First-principles data

Crystal, Symmetry, System, Functional, Remark, Result, measured
LiTi2Ru, Fm-3m, -, DFT-r2SCAN, -, energy of formation -0.28 eV per atom, -
Ti3Nb3Ga2, R32, spin-orbit: if heavy, isotropic Eliashberg theory in r2SCAN, -, "superconducting temperature by isotropic Eliashberg theory in r2SCAN, with any correction for spin-orbit coupling 21.1 K", -
TaV₃O₆, "R3, No. 146", -, r2SCAN+U, -, energy of formation -2.65 eV per atom, -
InGa₄S₅, "Pnnm, No. 58", -, r2SCAN+rVV10, -, density 4.11 g/cm³; energy above competing phases 19 meV/atom; cohesive energy 3.76 eV/atom, -
Sr₇LaTa₆V₂O₂₄, "R3, No. 146", -, DFT-r2SCAN, -, width of the hyperbolic range of photon energy 0.32 eV; chroma C* 33; lightness L* 40; redness a* 23; yellowness b* 24; least plasma energy over polarisations 0.65 eV, -
half-Heusler ScPdBi, F-43m, -, DFT-r2SCAN, -, volume 22.6 Å³ per atom, -
CsSnSb, "P6₃mc, No. 186", "temperature: 600, bands: hse06, carriers: holes, doping: 19", derived from strained cells' stresses (r2SCAN+rVV10), -, speed of longitudinal sound 2.9 km/s, -
ZnGeO₃, "Pca2₁, No. 29", -, DFT-r2SCAN, -, shear modulus 115 GPa; Young's modulus 295 GPa, -
Ca₂MoRe₂O₁₂, "C2/c, No. 15", -, DFT-r2SCAN, -, energy of formation -2.35 eV per atom, -
Re2PS4I2, P-1, (001) surface, r2SCAN+rVV10, -, surface energy 0.11 J/m², -
Hf₂Nb, "P3̄m1, No. 164", -, DFT-r2SCAN, -, bulk modulus 123 GPa, -
AsP, "R3m, No. 160", -, optB86b-vdW, -, volume 19.2 Å³ per atom, -
Cu3Ta7O19, P-1, temperature: 300, Boltzmann equation in r2SCAN+U, -, "mean lattice thermal conductivity in r2SCAN+U at 300 K 2.51 W/(m K); lattice thermal conductivity in its worst direction at 300 K by the Boltzmann equation in r2SCAN+U 2.17 W/(m K); ratio of the best direction's lattice thermal conductivity to the worst's at 300 K by the Boltzmann equation in r2SCAN+U 1.30; mean width of the phonons, as a share of their frequency, in r2SCAN+U at 300 K 4.0 %; share of the lattice thermal conductivity that is tunnelling between modes at 300 K by the Boltzmann equation in r2SCAN+U 32.00 %", -
FeSbO₄, "Cmmm, No. 65", -, r2SCAN+U, -, "mean linear thermal expansion at 300 K in the full quasi-harmonic approximation by r2SCAN+U 5.0 10⁻⁶/K; share of the positive part of the expansion at 300 K that modes with a negative Grüneisen parameter cancel, by r2SCAN+U 0.00 %; lowest thermal expansion in any direction at 300 K by r2SCAN+U 2.9 10⁻⁶/K; highest thermal expansion in any direction at 300 K by r2SCAN+U 7.6 10⁻⁶/K", -
C, "Fd3̄m, No. 227", "temperature: 300, grain: 20", "Boltzmann equation in PET-MAD, on a structure that the potential relaxed and DFT didn't", -, share of the lattice thermal conductivity that is tunnelling between modes at 300 K by the Boltzmann equation in a learned potential 0.00 %; share of the heat-carrying phonons' scattering that is by four-phonon collisions at 300 K by the Boltzmann equation in a learned potential 1.0 %; free path beyond which half of the heat is carried at 300 K by the Boltzmann equation in a learned potential 556.5 nm; lattice thermal conductivity along a at 300 K by the Boltzmann equation in a learned potential 2166.20 W/(m K); lattice thermal conductivity along b at 300 K by the Boltzmann equation in a learned potential 2166.20 W/(m K); lattice thermal conductivity along c at 300 K by the Boltzmann equation in a learned potential 2166.20 W/(m K), "thermal conductivity 2000 W/(m K) (diamond), thermal conductivity 2000 W/(m K) (diamond, 293 K)"
pyrochlore Nd₂Zr₂O₇, -, -, DFT-r2SCAN, -, bulk modulus 176 GPa, "bulk modulus 140 GPa (powder, high-pressure X-ray diffraction)"
Ac₂O₂Te₅, "Cmcm, No. 63", -, "r2SCAN, for the best-conducting or the mean polarisation", -, energy of the lowest plasmon for the best-conducting or the mean polarisation 4.24 eV, -
sulvanite-type Cu₃VSe₄, -, "temperature: 300, bands: hse06, carriers: electrons, doping: 19", "AMSET without the carriers' screening of phonons (r2SCAN's bands fitted to HSE06's, with spin-orbit coupling)", -, Seebeck coefficient with 10¹⁹ electrons per cm³ at 300 K by AMSET -487 μV/K; peak power factor with electrons at 300 K by AMSET 15.2 μW/(cm K²); peak power factor with electrons at 300 K by AMSET along the best axis 15.2 μW/(cm K²); ratio of the best axis's peak power factor with electrons at 300 K by AMSET to the worst axis's at that doping 1.0; peak figure of merit with electrons at 300 K for an assumed lattice 0.38, -
MgRhBi, "I4/mmm, No. 139", -, r2SCAN+rVV10, -, net moment 0.00 μB per atom, -
Cd₂OSe, "I4̄2d, No. 122", -, DFT-HSE06, -, lattice thermal conductivity in its best direction at 300 K by the Boltzmann equation in HSE06 4.32 W/(m K), -
InSn₃As, "Cc, No. 9", -, r2SCAN+rVV10, -, bulk modulus 47 GPa, -
Mg₃H₄O, "P3m1, No. 156", -, DFT-r2SCAN, -, bulk modulus 29 GPa, -
SiPO3N, P1, -, DFT-HSE06, -, computed band gap 6.98 eV, -
Cu2B2SeS3, C2, -, DFT-r2SCAN, -, volume 14.7 Å³ per atom, -
PrBiO₃, "R3c, No. 161", -, DFT-HSE06, 4f levels left out, computed band gap 4.26 eV, -
Ta₄N₅, "I4/m, No. 87", -, r2SCAN+rVV10, -, energy of formation -1.34 eV per atom, -
Ba₃Cu₂O₆, "Cmmm, No. 65", -, HSE06+D3, -, computed least direct gap 2.02 eV; computed band gap with spin-orbit coupling 1.89 eV; density 5.92 g/cm³; energy above competing phases 105 meV/atom, -
Ra2SiO4, P-3m1, -, DFT-r2SCAN, -, electronic permittivity by r2SCAN 3.28, -
MgZnSc₆Ti₈N₁₆, "P222, No. 16", -, DFT-r2SCAN, -, density 4.93 g/cm³; energy above competing phases 49 meV/atom; cohesive energy 6.26 eV/atom; states at Fermi level 0.29 per eV per atom, -
Y₃InO, "Pm3̄m, No. 221", spin-orbit: if heavy, linear response in r2SCAN, -, electron-phonon coupling λ 0.41, -
Ga₃Si₂As₃, "R3m, No. 160", (112̄0) face, DFT-r2SCAN, -, surface energy 0.84 J/m², -
ZnGa₂GeN₄, "Pmc2₁, No. 26", -, DFT-r2SCAN, -, lattice thermal conductivity in its best direction at 300 K by the Boltzmann equation in r2SCAN 74.23 W/(m K), -